DFT results

| Compound | Symmetry | System | Method | Remark | Highest phonon wavenumber at q = 0 (without LO–TO splitting) [cm^-1] | measured |
|---|---|---|---|---|---|---|
| Al2ZnNiCa | No. 107 | - | PBEsol | without LO-TO splitting | 324 | - |
| Ar (argon) | No. 223 | at 1.5 GPa | r²SCAN+D3(BJ) | without LO-TO splitting | 176 | - |
| Cs2SrMg2S4 | C2/m | -0.8% biaxial strain in the (001) plane | MACE-MPA-0+D3(BJ) (machine-learned potential) | without LO-TO splitting | 361 | - |
| WCoPt | Imm2 | - | PBEsol | without LO-TO splitting | 233 | - |
| AlFe2Zr2 | No. 71 | -3% uniaxial strain along [100] | PBEsol | without LO-TO splitting | 368 | - |
| MoTiCN | No. 157 | - | PET-OMAD-S (machine-learned potential) | without LO-TO splitting | 770 | - |
| Co4Ni4AsP3 | I4mm | at 10 GPa | PBEsol | without LO-TO splitting | 505 | - |
| Ni2Ge (dinickel germanide) | No. 194 | -1% biaxial strain in the (11-20) plane | HSE06 | without LO-TO splitting | 301 | - |
| Al2CdZnBr8 | No. 1 | on the lattice of ZnCdAl2Cl8 | r²SCAN+D3(BJ) | without LO-TO splitting | 460 | - |
| beta-indium monoselenide | No. 194 | +0.5% uniaxial strain along [11-20] | PET-OMAD-S+D3(BJ) (machine-learned potential) | without LO-TO splitting | 229 | unstrained InSe (P63/mmc): highest zone-centre phonon 227 cm⁻¹ (micro-Raman at room temperature) |
| AlAu6Zr | No. 123 | - | EAM (force field) | doubtful: it relaxed to a cell whose proportions differ from the given one's by over 8%; without LO-TO splitting | 198 | - |
| Zn4CuGaAs | P4/mmm | - | PBEsol | without LO-TO splitting | 182 | - |